Computed values

CsTlI2 (R3m)
functional: r2SCAN+SOC
remark: doubtful
reciprocal of the direction-averaged inverse hole effective mass: 1.627 m0

CuCOBr (Pmn2_1)
functional: HSE06+D3
calculated E_gap: 3.7 eV

Ba2AuCu (Fm-3m)
functional: SevenNet-l3i5 (machine-learned potential)
modulus of rigidity (Hill average): 9.08 GPa
Hill-averaged Young's modulus: 24.16 GPa
elastic modulus C11: 41.58 GPa
elastic modulus C12: 14.84 GPa
elastic modulus C44: 6.98 GPa
Poisson's ratio from the Hill-averaged bulk and shear moduli: 0.331

ZnB2SiO6 (R-3)
functional: HSE06+BSE
Eb (lowest direct exciton): 0.677 eV
photon energy of the first optically allowed exciton resonance: 6.656 eV
index of refraction at 589 nm (excitons included): 1.869

Ti2NbZn (Cmmm)
functional: AM05
near-Fermi-level density of states (DOS, window half-width ≈ 0.4 eV): 1.196 states/eV per atom

InGa6P7 (R3m), at 6 GPa
functional: PBEsol+D3(BJ)
calculated direct band gap: 1.210 eV

MgZnO2 (P3m1)
functional: HSE06
calculated direct band gap: 3.517 eV
expt.: MgZnO2 (alloy, P63mc): band gap 4.5 eV (film)

GaAl4As4Sb (I-4m2)
functional: mBEEF
electron band mass: 0.16 m0

SrLiBi (P-6m2)
functional: PBEsol
atomic volume: 29 Å3/atom

TaZnPtNi (I-4m2)
functional: PBEsol
lowest optical phonon frequency at Γ (imaginary shown as negative): 127.8 1/cm
basal-plane ρe-ph at room temperature: 30.54 micro-ohm cm
c-axis electron-phonon resistivity at room temperature: 152.0 micro-ohm cm
dimensionless electron–phonon coupling λel-ph: 0.479
electron MFP at room temperature: 4.141 nm

Hf2CrIn (Cmmm)
functional: HSE06
calculated E_gap: 0.0 eV

Hf3S2Se3Te (P3m1)
functional: LDA (VWN)
near-Fermi-level density of states (DOS, window half-width ≈ 0.2 eV): 0.188 states/eV per atom